DFT results

formula; space group; experiment; method; remark; result
V4O5F7; P1; -; Boltzmann equation in r2SCAN+U; -; "relative contribution of phonon coherences to the lattice thermal conductivity at 300 K (BTE, r2SCAN+U) 9.92 %; average frequency-normalised phonon broadening at 300 K from r2SCAN+U Boltzmann transport calculations 1.98 %"
Fe2O2(TeO3); P2_1/c; -; derived from displacements and Berry phases for the dielectric response (r2SCAN+U); -; mean polar phonon frequency 200 cm^-1
SrMn2As2; I4/mmm; -; DFT (r2SCAN); -; total magnetic moment per atom 0.00 μB/atom
Ba4TiO6; R-3c; -; an optimally tuned hybrid (PBE-based, with a spin-orbit correction); -; calculated direct–fundamental bandgap difference (optimally tuned hybrid functional) 0.03 eV
Ba2PrGaSe5; Cmc2_1; -; hybrid DFT (HSE06); 4f levels left out; calculated min. direct gap 1.76 eV
Mn3FeSi4; R3; -; DFT (r2SCAN); -; heat of formation -0.32 eV per atom
Y2MgSe4(100) slab; Fd-3m; -; DFT (r2SCAN); -; surface energy γ 0.55 J m⁻²
ordered Mg0.75Cd0.25S; Pmn2_1; -; DFT (r2SCAN); -; "density 2.80 g/cm3; E_hull (compound itself excluded from the hull) 15 meV per atom; cohesive energy 3.69 eV per atom"
P4ON6; Pnnm; -; hybrid DFT (HSE06); -; calculated min. direct gap 6.34 eV
Pd8InGe2; Immm; -; DFT (r2SCAN); -; "shear elastic modulus 49 GPa; elastic modulus (E) 134 GPa"
cubic perovskite SrGeO3; -; "smallest direct gap = 3.5 eV (cubic perovskite); SrGeO3 (triclinic, P-1): density = 4.47 g/cm³ (direct density measurement)"; PBE0; -; "calculated min. direct gap 3.52 eV; density 6.32 g/cm3; E_hull (compound itself excluded from the hull) 120 meV per atom"
TiTa6W5(120) slab; Amm2; -; DFT (r2SCAN); -; surface energy γ 2.85 J m⁻²
MnNi7(110) slab; Fm-3m; -; DFT (r2SCAN); -; work function φ 4.45 eV
BaLaGaO4; P2_12_12_1; -; hybrid DFT (HSE06); -; heat of formation -2.82 eV per atom
CdAl4O7; C2/c; -; Boltzmann equation in r2SCAN; -; "wave-like tunneling fraction of the lattice thermal conductivity at 300 K from the Boltzmann transport equation with r2SCAN 7.09 %; r2SCAN Boltzmann-transport lattice thermal conductivity anisotropy (highest/lowest direction) at 300 K 1.41; lattice contribution to the thermal conductivity along the least conducting axis at 300 K, calculated by solving the BTE with the r²SCAN functional 7.28 W/m-K; average phonon linewidth-to-frequency ratio at 300 K from the Boltzmann transport equation with r2SCAN 1.23 %; mean phonon thermal conductivity at 300 K calculated with the r2SCAN functional 8.32 W/m-K"
InAlSeS2; P61; -; r2SCAN+rVV10; -; "density 3.91 g/cm3; E_hull (compound itself excluded from the hull) 21 meV per atom; cohesive energy 4.01 eV per atom"